formula	space group	case	observed	method	remark	result
Ba-Mg-In compound BaMgIn11	#12	-	-	r2SCAN+rVV10	-	shear elastic modulus 8 GPa; E 24 GPa
strontium cobaltate (SrCoO3)	#63	-	SrCoO3 (cubic perovskite, Pm-3m): ordered moment 2.1 μB (polycrystal, for Co, electrochemical synthesis), saturation moment per atom 0.5 μB	r2SCAN	the magnetic order is undecided	maximum local moment m_max 0.65 Bohr magnetons; volume magnetization μ0M 0.21 T; Fermi-level spin polarization magnitude 100 %; E(lowest non-FM order) − E(FM) 3 meV per magnetic atom
alpha-ZnP2	P43212	-	-	r2SCAN+rVV10	-	net magnetic moment μ 0.00 μB per atom
strontium nickel arsenide SrNi2As2	#139	-	-	r2SCAN	-	net magnetic moment μ 0.00 μB per atom
nickel silicide Ni3Si4	#166	(10-17) surface plane, non-spin-polarized	-	r2SCAN	-	workfunction 4.68 eV
zinc hafnium oxide Zn2HfO4	#12	-	-	the study of doping limits (r2SCAN, against HSE06's band edges)	-	n-type doping limit below the conduction band minimum 0.37 eV; p-type doping limit relative to the valence band maximum 1.40 eV; min(n-type doping limit below CBM, p-type doping limit above VBM) 0.37 eV
thallium indium telluride TlInTe	#156	-	-	r2SCAN+rVV10	-	volume 32.8 A^3/atom
(001) ThAsS surface	#129	-	-	r2SCAN	-	ΔE_ads of undissociated NH3 at the r²SCAN level -0.86 eV
indium bismuth telluride In2BiTe	#166	-	-	r2SCAN+rVV10	-	net magnetic moment μ 0.00 μB per atom
Y3VO6	R-3	-	-	r2SCAN	-	ΔHf -3.56 eV atom⁻¹
tetragonal barium molybdate(VI)	-	(001) surface plane	-	r2SCAN+rVV10	-	semilocal EA 2.78 eV; semilocal ionisation potential IP = E_vac − EV 7.27 eV
BeHgSi2As4	#82	-	-	HSE06	-	volume 21.3 A^3/atom
copper aluminum ruthenium oxide CuAl7Ru8O32	#2	-	-	r2SCAN	-	ΔHf -1.84 eV atom⁻¹
erbium copper tungsten oxide ErCuW2O8	#2	-	-	HSE06	4f levels left out	computed smallest direct band-gap energy Eg,dir 2.72 eV; computed band-gap energy (incl. SOC) 2.50 eV
BaH2	Pnma	no spin	BaH2 (Pnma): formation enthalpy -179 kJ/mol (at 298 K, by solution calorimetry)	r2SCAN+rVV10	-	ΔHf -0.66 eV atom⁻¹
hafnium tungsten boride Hf9W4B	#194	(0001) surface plane	-	r2SCAN	-	surface energy 2.70 J m⁻²